DFT results

1. beta-gallium(II) sulfide (P63/mmc): PBE+D3(BJ) cell length a 3.588 Å, c lattice constant 15.39 Å, density ρ 3.940 g/cm³, mean nearest-neighbour (NN) spacing 2.341 Å, shortest bond length from S to its first coordination sphere 2.341 Å, largest S–ligand distance in the first coordination shell 2.341 Å; vs experiment: a = 3.59, c = 15.49 Å (hexagonal, layered), density 3.86 g/cm³ (hexagonal (lamellar))
2. Ga1 N2 Sn1 (R-3m), 7.5 GPa: r2SCAN cell length a 3.173 Å, c lattice constant 15.69 Å, density ρ 7.886 g/cm³, mean nearest-neighbour (NN) spacing 2.212 Å, mean bond length between the Ga site and its 6 nearest neighbours 2.171 Å
3. pyrochlore Ir2Pb2O7, +1% equibiaxial strain in (111): PBEsol cell length a 10.31 Å, density ρ 11.03 g/cm³, mean nearest-neighbour (NN) spacing 2.057 Å, shortest bond length from Pb to its first coordination sphere 2.226 Å, largest Pb–ligand distance in the first coordination shell 2.236 Å, strain component in the direction normal to (111) -0.585 %
4. Na3SbS3 (sodium thioantimonite) (R3c), 2 GPa: PBEsol cell length a 11.43 Å, c lattice constant 7.747 Å, density ρ 3.261 g/cm³, mean nearest-neighbour (NN) spacing 2.603 Å, shortest bond length from Sb to its first coordination sphere 2.464 Å, largest Sb–ligand distance in the first coordination shell 2.464 Å
5. beta-TaNO, +3% strain applied along the [100] axis: PBE cell length a 5.159 Å, b-axis lattice constant 5.030 Å, c lattice constant 5.207 Å, density ρ 10.56 g/cm³, mean nearest-neighbour (NN) spacing 2.045 Å, shortest bond length from O to its first coordination sphere 2.035 Å; vs experiment: TaNO (baddeleyite (monoclinic), P21/c): a = 4.967, b = 5.035, c = 5.183 Å (300 K, powder XRD, on the paper's own axes)
6. In1 Sb1 Se2 Te1, freestanding sheet: PBEsol cell length a 4.090 Å, mean nearest-neighbour (NN) spacing 2.835 Å, thickness t measured between outermost atomic centres 6.615 Å, shortest bond length from Sb to its first coordination sphere 2.794 Å, largest Sb–ligand distance in the first coordination shell 2.979 Å
7. In1 N3 Sc1 Y1 (C2/m), 12 GPa: r2SCAN cell length a 10.23 Å, b-axis lattice constant 4.630 Å, c lattice constant 6.558 Å, density ρ 6.556 g/cm³, mean nearest-neighbour (NN) spacing 2.255 Å, shortest bond length from Sc to its first coordination sphere 2.211 Å
8. Al2 As4 Ga3 P1 (R3m), +2% strain applied along the [0001] axis: PBE cell length a 4.012 Å, c lattice constant 50.29 Å, density ρ 4.219 g/cm³, mean nearest-neighbour (NN) spacing 2.461 Å, shortest bond length from P to its first coordination sphere 2.414 Å, largest P–ligand distance in the first coordination shell 2.444 Å
9. CuSiP2 (I-42d), -1.2% biaxial strain in the (001) plane: PBE cell length a 5.254 Å, c lattice constant 10.48 Å, density ρ 3.527 g/cm³, mean nearest-neighbour (NN) spacing 2.272 Å, shortest bond length from Si to its first coordination sphere 2.275 Å, largest Si–ligand distance in the first coordination shell 2.275 Å
10. CoRu2P2O10 (P21/c): PBE+U cell length a 7.410 Å, b-axis lattice constant 7.538 Å, c lattice constant 7.220 Å, conventional unit cell angle β 118.9 °
11. N3 Nb1 Ti1 V1 (Imm2), +4.5% equibiaxial strain in (100): LDA cell length a 2.867 Å, b-axis lattice constant 4.401 Å, c lattice constant 9.360 Å, density ρ 6.572 g/cm³, mean nearest-neighbour (NN) spacing 2.084 Å, shortest bond length from Ti to its first coordination sphere 2.044 Å
12. Ge1 Ni6 Si5 (Pmm2): PBEsol cell length a 3.022 Å, b-axis lattice constant 3.265 Å, c lattice constant 14.08 Å, density ρ 6.753 g/cm³, mean nearest-neighbour (NN) spacing 2.323 Å, shortest bond length from Si to its first coordination sphere 2.310 Å
13. Ba2In2O5 (barium indate) (Ima2), -2.25% strain applied along the [100] axis: PBEsol cell length a 16.24 Å, b-axis lattice constant 6.202 Å, c lattice constant 6.001 Å, density ρ 6.423 g/cm³, mean nearest-neighbour (NN) spacing 2.209 Å, shortest bond length from O to its first coordination sphere 2.030 Å; vs experiment: Ba2In2O5 (Ima2): a = 16.754, b = 6.105, c = 5.973 Å (diffraction, on the paper's own axes)
14. Cl1 Cs1 I1 Rb1 (P4mm), -2.4% equibiaxial strain in (001): PBEsol cell length a 4.871 Å, c lattice constant 7.688 Å, density ρ 3.466 g/cm³, mean nearest-neighbour (NN) spacing 3.324 Å, shortest bond length from Rb to its first coordination sphere 3.182 Å, largest Rb–ligand distance in the first coordination shell 3.476 Å
15. Cd1 Mn1 O2 (R-3m), +1.2% equibiaxial strain in (0001): PBE cell length a 3.303 Å, c lattice constant 15.86 Å, density ρ 6.625 g/cm³, mean nearest-neighbour (NN) spacing 2.285 Å, shortest bond length from Mn to its first coordination sphere 2.247 Å, largest Mn–ligand distance in the first coordination shell 2.247 Å
16. HfTi5N6 (P-1), -2.4% biaxial strain in the (100) plane: r2SCAN cell length a 2.963 Å, b-axis lattice constant 5.923 Å, c lattice constant 6.846 Å, density ρ 7.286 g/cm³, mean nearest-neighbour (NN) spacing 2.078 Å, shortest bond length from Hf to its first coordination sphere 2.134 Å